At the HSE06 with spin-orbit coupling level, AuNa₂RbS₂ [C2/c] shows an excess of the least direct gap over the band gap with spin-orbit coupling in HSE06 of 0.08 eV.
At the r2SCAN+rVV10 level, Fe₂LiNaTe₄ [I4̄2m] shows a net moment of 0.00 μB per atom.
At the DFT (r2SCAN) level, YCd2 [P6/mmm] shows a bulk modulus of 62 GPa.
At the DFT (r2SCAN) level, Mo₂CuTe₂I [P6̄m2] shows a bulk modulus of 24 GPa.
According to DFT (r2SCAN), KSn2Cl5 [I4/mcm] has an energy of formation of -1.44 eV per atom.
At the r2SCAN+rVV10 level, 3R-copper aluminum oxide shows a density of 5.18 g/cm³, an energy above competing phases of -23 meV/atom and a cohesive energy of 5.72 eV/atom. When it is measured, the density is 5.104 g/cm³ (rhombohedral, X-ray).
At the DFT (r2SCAN) level, GdTiSbO6 [P312] (remark: the magnetic order is undecided) shows a net moment of 0.78 μB per atom.
According to DFT (r2SCAN), diamond cubic silicon has an energy of formation of 0.00 eV per atom.
According to r2SCAN+rVV10, Ni₆MnGeTe [Cmcm] has a volume of 13.2 Å³ per atom.
At the r2SCAN+U level, SrCoO2 [Pnma] shows a volume of 13.7 Å³ per atom.
According to DFT (r2SCAN), LiNbF₆ (lithium hexafluoroniobate) [C2/m] has a net moment of 0.00 μB per atom.
At the r2SCAN+U+rVV10 level, FeSr₂O₃I [I4mm] shows a net moment of 0.00 μB per atom.
According to hybrid DFT (HSE06), Sc₃RbO₅ [P6̄m2] has an energy of formation of -3.22 eV per atom.
According to hybrid DFT (HSE06), BeGeN₂ [P3̄m1] has a calculated band gap of 3.92 eV. Measurements on BeGeN2 (Pmc21) find a band gap of 4.9 eV (powder, diffuse reflectance).
According to DFT (r2SCAN), LiNa₃O₂ [P4₂/mnm] has a net moment of 0.00 μB per atom.
At the DFT (PBE) level, Cs6TlTe2 [Immm] shows a volume of 64.5 Å³ per atom.
According to r2SCAN+rVV10, Mg₃Na₂Cl₈ [R3̄m] has an energy of formation of -2.20 eV per atom.
According to DFT (r2SCAN), ZnV [P4/nmm] has a shear modulus of 67 GPa and a Young's modulus of 171 GPa.
According to r2SCAN+rVV10, SnCaSrS₄ [Ama2] has a volume of 25.9 Å³ per atom.
According to DFT (r2SCAN), Ni3Pt [Pnma] has a volume of 12.0 Å³ per atom.
At the DFT (r2SCAN) level, Mn₄SeS₃ [P6̄m2] shows a volume of 17.7 Å³ per atom.
According to r2SCAN+U, MoAg₂KF₆ [Fm3̄m] has a volume of 17.4 Å³ per atom.
At the DFT (PBE) level, Co₂KS₂ [I4/mmm] shows a volume of 17.8 Å³ per atom.
According to hybrid DFT (HSE06), MgGeAs₂ (magnesium germanium arsenide) [I4̄2d] has a calculated least direct gap of 1.57 eV.